{"compound": "K₂HgSnTe₄", "space_group": "I-4, No. 82", "method": "HSE06 hybrid DFT", "calculated band gap Eg [eV]": 1.5}
{"compound": "Zr3TaO3NS4", "space_group": "C2/m", "method": "r2SCAN meta-GGA", "volume [Å³/atom]": 14}
{"compound": "CuGaAl4Se8", "space_group": "P-42m", "method": "r2SCAN with the gap of HSE06, with independent particles", "max. principal RI (λ = 1310 nm)": 2.50}
{"compound": "K₂NbSbO₆", "space_group": "Fm-3m, No. 225", "method": "G0W0 with spin-orbit coupling", "calculated band gap Eg [eV]": 4.6}
{"compound": "carbon ditelluride(101) surface", "space_group": "Cmce, No. 64", "method": "r2SCAN+rVV10", "surface energy σ [J/m2]": 0.2}
{"compound": "iron ditelluride", "space_group": "Pa-3, No. 205", "method": "r2SCAN meta-GGA", "calculated band gap Eg [eV]": 0.0, "measured": "FeTe2 (marcasite, Pnnm): band gap 0.92 eV (polycrystal, thermal gap, from data above 600 K)"}
{"compound": "YSb₃Te₇Se₂", "space_group": "C222₁, No. 20", "method": "r2SCAN meta-GGA", "crystallographic density Dx [g/cc]": 5.55, "energy relative to the most stable decomposition products [meV atom⁻¹]": 92, "cohesive energy (E_coh) [eV/atom]": 2.93}
{"compound": "IrP2", "space_group": "Fdd2", "system": "wavelength: 630, thickness: 600, diameter: 10, bias: 0.5, gap: HSE06, bands: semilocal", "method": "HSE06, with r2SCAN's spin-orbit correction", "calculated energy gap of the photodiode's absorbing layer [eV]": 1.09}
{"compound": "Ni₄ScIn₆SnO₁₆", "space_group": "P2/m, No. 10", "method": "r2SCANh", "calculated band gap Eg [eV]": 0.0}
{"compound": "Ba₃SrZr₄O₁₂", "space_group": "P4₂/nmc, No. 137", "method": "r2SCAN meta-GGA", "energy relative to the most stable decomposition products [meV atom⁻¹]": 10}
{"compound": "NaAu₂Tl", "space_group": "Cmcm, No. 63", "method": "r2SCAN meta-GGA", "ΔHf [eV/atom]": -0.2}
{"compound": "TiW₃", "space_group": "R-3m, No. 166", "method": "r2SCAN meta-GGA", "bulk modulus B [GPa]": 259}
{"compound": "Fe₃Cu₂Au₃", "space_group": "P4/mmm, No. 123", "method": "r2SCAN meta-GGA", "bulk modulus B [GPa]": 160}
{"compound": "Cd₂InAsS₂", "space_group": "Cmc2₁, No. 36", "method": "HSE06 hybrid DFT", "volume [Å³/atom]": 27}
{"compound": "lanthanum(III) tungstate", "space_group": "C2/c, No. 15", "system": "temperature: 300", "method": "HSE06 hybrid DFT", "4ph share of the total scattering rate of heat-carrying phonons at 300 K (HSE06 phonon BTE) [%]": 11.1, "phonon mean free path at 50% cumulative lattice thermal conductivity at 300 K (BTE, HSE06) [nm]": 18.3}
{"compound": "Y₅Zn₂Bi", "space_group": "I4/mcm, No. 140", "method": "r2SCAN meta-GGA", "volume [Å³/atom]": 27}
{"compound": "Nd₂LuGa₅O₁₂", "space_group": "I4₁/acd, No. 142", "system": "start: r²SCAN", "method": "GW (G0W0 from r2SCAN)", "remark": "4f levels left out", "calculated band gap Eg [eV]": 5.7}
{"compound": "GeSiAs₂", "space_group": "Pm, No. 6", "system": "carriers: electrons", "method": "HSE06 with spin-orbit coupling where it matters, over all directions", "conduction-band effective mass [m_0]": 0.34}
{"compound": "BiAuO₂", "space_group": "Pnma, No. 62", "method": "Meep, on r2SCAN with the gap of HSE06", "248 nm extinction ratio as a wire-grid polarizer [dB]": 36.5, "wire grid polarizer transmission (248 nm) [%]": 43}
{"compound": "Lu₂SnS₅", "space_group": "Pmmn, No. 59", "method": "r2SCAN meta-GGA", "volume [Å³/atom]": 25}
{"compound": "BiMnAuO₅", "space_group": "Pbam, No. 55", "method": "r2SCAN+U", "ΔHf [eV/atom]": -1.2}
{"compound": "AgGaGeSe4", "space_group": "I-4", "system": "bands: hse06, direction: fastest, kelvin: 300, field: 100, length: 50, height: 0.55", "method": "ensemble Monte Carlo (on r2SCAN's valleys corrected by HSE06, with an input set by hand)", "remark": "with an input chosen by hand", "mean electron velocity over the first 50 nm of travel (E = 100 kV/cm) [10⁷ cm/s]": 2.80, "μe along the field (Monte Carlo) [cm²/(V s)]": 830}
{"compound": "Nd₃Th", "space_group": "R-3m, No. 166", "method": "r2SCAN+rVV10", "remark": "4f moments left out", "magnetic moment [μB per atom]": 0.0}
{"compound": "TaNb₃C₄", "space_group": "Pm-3m, No. 221", "method": "r2SCAN meta-GGA", "shear modulus of elasticity [GPa]": 218, "E [GPa]": 532}
{"compound": "CuPdTe", "space_group": "Pnma, No. 62", "method": "r2SCAN meta-GGA", "ΔHf [eV/atom]": -0.2}
{"compound": "BeGeN₂", "space_group": "Pmc2₁, No. 26", "method": "r2SCAN meta-GGA", "lattice thermal conductivity along the most conductive direction at 300 K (BTE, r2SCAN) [W m-1 K-1]": 127.39}
{"compound": "thortveitite-type indium digermanate", "method": "HSEsol", "volume [Å³/atom]": 13, "measured": "volume 12.73 Å³/atom (300 K, diffraction)"}
{"compound": "TiAuAl", "space_group": "F-43m", "system": "temperature: 300, bands: hse06, carriers: electrons, doping: 19", "method": "strained cells' stresses (r2SCAN)", "P-wave modulus (AMSET input) [GPa]": 213}
{"compound": "Be₂AsN₃", "space_group": "Imm2, No. 44", "system": "temperature: 300, bands: hse06, carriers: holes, doping: 19", "method": "derived from HSE06 and from r2SCAN's bands fitted to HSE06's (with spin-orbit coupling)", "bandgap calculated with spin–orbit coupling (SOC) [eV]": 3.94}
{"compound": "ZrTiRu₂Rh₂Al₂", "space_group": "R3m, No. 160", "system": "temperature: 300", "method": "Boltzmann equation in r2SCAN", "r2SCAN BTE mode-averaged phonon linewidth normalized by frequency at 300 K [%]": 0.40, "off-diagonal share of the lattice thermal conductivity at 300 K from r2SCAN Boltzmann transport [%]": 1.00}
{"compound": "cubic yttrium(III) oxide", "method": "r2SCAN meta-GGA", "crystallographic density Dx [g/cc]": 5.02, "energy relative to the most stable decomposition products [meV atom⁻¹]": -549, "cohesive energy (E_coh) [eV/atom]": 7.21, "measured": "density 5.01 g/cm³ (cubic, Mn2O3 type, X-ray cell dimensions), cohesive energy 7.257 eV per atom (heats of formation)"}
{"compound": "PdAu₃S₈", "space_group": "P2/m, No. 10", "method": "r2SCAN meta-GGA", "principal plasma energy ratio ħω_p,mid/ħω_p,max": 0.85, "integrated solar absorptance A_sol of an optically flat surface [%]": 51, "plasmonic quality factor −ε1/ε2 at 1064 nm": 1.40, "reflectance R at λ = 1064 nm [%]": 77, "reflectance difference between polarizations at 1064 nm [points]": 19}